DFT results

Compound & Space group & System & Method & Remark & Work function [eV] & experiment \\
\hline
alpha-titanium & - & (0001) face, t_film = 4.6 Å & DFT (PBEsol) & - & 4.3 & work function 4.45 eV ((0001) face) \\
TaPtS3Se & Pm, no. 6 & 2D sheet, 1-layer slab & DFT-LDA & doubtful & 5.2 & - \\
FeB-type titanium monosilicide & - & (100) face, t_film = 9.8 Å & DFT-LDA & - & 3.2 & - \\
CoCu & P-6m2 & (11-20) surface, 6.1 Å film & RPBE & - & 4.3 & - \\
In2SbBi & - & point defect Sn(Bi) (site 2 of 3) in a sheet, substitution level 1/6 & r2SCAN meta-GGA & doubtful & 4.8 & - \\
NiCu2 & - & slab cut parallel to the (010) plane, thickness ≈ 7 Å, Al substituted for the outermost Cu & DFT (PBEsol) & - & 4.7 & - \\
TiS2 & P-3m1 & sheet, 1 layer & vdW-DF2 & - & 5.9 & - \\
Au & Fm-3m & (111) surface, 21.2 Å film & r2SCAN+D3(BJ) & - & 5.2 & work function 5.31 eV ((111) face) \\